Simulation summary

HSEsol run on CsCdAuS2 in Cmme finished: a-axis length = 6.588 Å, unit cell dimension b = 13.911 Å, unit-cell parameter c = 6.056 Å; vs experimental value: a = 6.583, b = 14.055, c = 6.037 Å (diffraction, on the paper's own axes)
revPBE+D3 run on AlRe₂ in #139 finished: a-axis length = 2.967 Å, unit-cell parameter c = 9.496 Å; vs experimental value: a = 2.98, c = 9.58 Å (powder)
LAK run on WCaSr₂O₆ in #14 finished: a-axis length = 5.798 Å, unit cell dimension b = 5.914 Å, unit-cell parameter c = 10.082 Å, β angle = 125.20 deg; vs experimental value: a = 5.77, b = 5.854 Å (powder X-ray diffraction, on the paper's own axes)
rVV10 run on AlHfAu₂ in #225 finished: a-axis length = 6.664 Å; vs experimental value: a = 6.55 Å (Cu2AlMn type, from two-phase alloy of this nominal composition, X-ray powder diffraction)
rev-vdW-DF2 run on spinel MnCr2S4 in Fd-3m finished: a-axis length = 9.977 Å; vs experimental value: a = 10.129 Å (spinel)
revPBE+D3 run on Bi₄Pb₇Se₁₃ in #12 (remark: D3 may have made this false) finished: a-axis length = 14.051 Å, unit cell dimension b = 4.235 Å, unit-cell parameter c = 23.695 Å, β angle = 97.40 deg; vs experimental value: a = 13.991, b = 4.262, c = 23.432 Å (300 K, on the paper's own axes)
BLYP run on ZrTe₃O₈ in #206 finished: a-axis length = 11.859 Å; vs experimental value: a = 11.308 Å (293 K, diffraction)
BLYP run on D022 Ni₃V finished: a-axis length = 3.579 Å, unit-cell parameter c = 7.318 Å; vs experimental value: a = 3.55 Å (TiAl3 type (DO22))
r2SCAN+D4 run on Ba₆Al₄B₁₄O₃₃ in #2 finished: a-axis length = 7.004 Å, unit cell dimension b = 13.866 Å, unit-cell parameter c = 14.717 Å, unit-cell parameter α = 86.50 deg, β angle = 89.04 deg, unit-cell parameter γ = 83.37 deg
PBE run on rock-salt dysprosium arsenide finished: a-axis length = 5.817 Å; vs experimental value: a = 5.79 Å (NaCl type, 298 K)
HSE06 run on Na2O2 in P-62m finished: a-axis length = 6.197 Å, unit-cell parameter c = 4.457 Å; vs experimental value: a = 6.22, c = 4.47 Å
MS2 run on orthorhombic rhodium germanide finished: a-axis length = 5.658 Å, unit cell dimension b = 3.222 Å, unit-cell parameter c = 6.460 Å; vs experimental value: a = 5.7, b = 3.25, c = 6.48 Å (diffraction, on the paper's own axes)
rev-vdW-DF2 run on MgCu2-type Al₂Lu finished: a-axis length = 7.705 Å; vs experimental value: a = 7.743 Å (X-ray diffraction)
PBEsol run on Hf₃Si₂ in #127 finished: a-axis length = 6.984 Å, unit-cell parameter c = 3.605 Å; vs experimental value: a = 6.982 Å (powder, Debye-Scherrer X-ray diffraction)
HSEsol run on γ-germanium nitride finished: a-axis length = 8.143 Å; vs experimental value: a = 8.213 Å (powder, X-ray diffraction)
LAK run on CuFeS2 in I-42d finished: a-axis length = 5.368 Å, unit-cell parameter c = 10.642 Å; vs experimental value: a = 5.25 Å (chalcopyrite, 298 K)
vdW-DF3-opt2 run on NbCo3 in P63mc finished: a-axis length = 4.672 Å, unit-cell parameter c = 15.303 Å
MS2 run on CsCl-type ZnTm finished: a-axis length = 3.461 Å; vs experimental value: a = 3.516 Å (CsCl type, 298 K)
LDA run on Li2In2GeSe6 in Cc finished: a-axis length = 12.518 Å, unit cell dimension b = 7.316 Å, unit-cell parameter c = 12.478 Å, β angle = 110.59 deg; vs experimental value: a = 12.723, b = 7.453, c = 12.67 Å (single crystal, 296 K, single-crystal diffraction, on the paper's own axes)
vdW-DF3-opt2 run on Ni3TeO6 in R3 finished: a-axis length = 5.111 Å, unit-cell parameter c = 13.803 Å; vs experimental value: a = 5.11, c = 13.74 Å (trigonal (rhombohedral lattice), corundum-related, 300 K, hexagonal setting, X-ray diffraction)
r2SCAN+rVV10 run on Cs₂CrO₄ (cesium chromate) in #62 finished: a-axis length = 8.364 Å, unit cell dimension b = 6.218 Å, unit-cell parameter c = 11.065 Å; vs experimental value: a = 8.363, b = 6.226, c = 11.135 Å (diffraction, on the paper's own axes)
r2SCAN+D3 run on SrBi2O6 in P-31m finished: a-axis length = 5.562 Å, unit-cell parameter c = 5.315 Å; vs experimental value: a = 5.541, c = 5.34 Å (diffraction)
r2SCAN run on CuSiO₃·H₂O dioptase finished: a-axis length = 14.580 Å, unit-cell parameter c = 7.756 Å; vs experimental value: a = 14.61, c = 7.8 Å (dioptase (phenacite type))
AM05 run on Ga₄Pb₄GeS₁₂ in #114 finished: a-axis length = 12.788 Å, unit-cell parameter c = 6.151 Å; vs experimental value: a = 12.673, c = 6.128 Å
PBE run on LiSrAl₃N₄ (strontium lithium nitridoaluminate) in #2 finished: a-axis length = 5.879 Å, unit cell dimension b = 7.527 Å, unit-cell parameter c = 9.987 Å, unit-cell parameter α = 83.65 deg, β angle = 76.83 deg, unit-cell parameter γ = 79.59 deg
HSEsol run on SnGa₄Ba₄Se₁₂ in #114 finished: a-axis length = 13.617 Å, unit-cell parameter c = 6.443 Å; vs experimental value: a = 13.607, c = 6.51 Å (tetragonal)
optB86b-vdW run on EuK₂SiSe₅ in #14 finished: a-axis length = 11.645 Å, unit cell dimension b = 9.772 Å, unit-cell parameter c = 8.800 Å, β angle = 90.69 deg
vdW-DF3-opt2 run on CaF2-type cobalt disilicide finished: a-axis length = 5.342 Å; vs experimental value: a = 5.36 Å (fluorite, 298 K)
vdW-DF2 run on Cu3SbSe3 in Pnma finished: a-axis length = 8.267 Å, unit cell dimension b = 10.894 Å, unit-cell parameter c = 7.580 Å; vs experimental value: a = 7.987, b = 10.614, c = 6.837 Å (diffraction, on the paper's own axes)
RPBE run on In₂Li₂SiS₆ in #9 finished: a-axis length = 12.466 Å, unit cell dimension b = 7.320 Å, unit-cell parameter c = 12.460 Å, β angle = 109.67 deg; vs experimental value: a = 12.074, b = 7.022, c = 12.08 Å (single crystal, 296 K, single-crystal diffraction, on the paper's own axes)
MS2 run on alpha-tin selenide in #62 finished: a-axis length = 11.587 Å, unit cell dimension b = 4.206 Å, unit-cell parameter c = 4.413 Å; vs experimental value: a = 11.515, b = 4.159, c = 4.451 Å (on the paper's own axes)
revPBE run on chalcopyrite copper gallium telluride finished: a-axis length = 6.151 Å, unit-cell parameter c = 12.278 Å; vs experimental value: a = 6.013, c = 11.92 Å (chalcopyrite)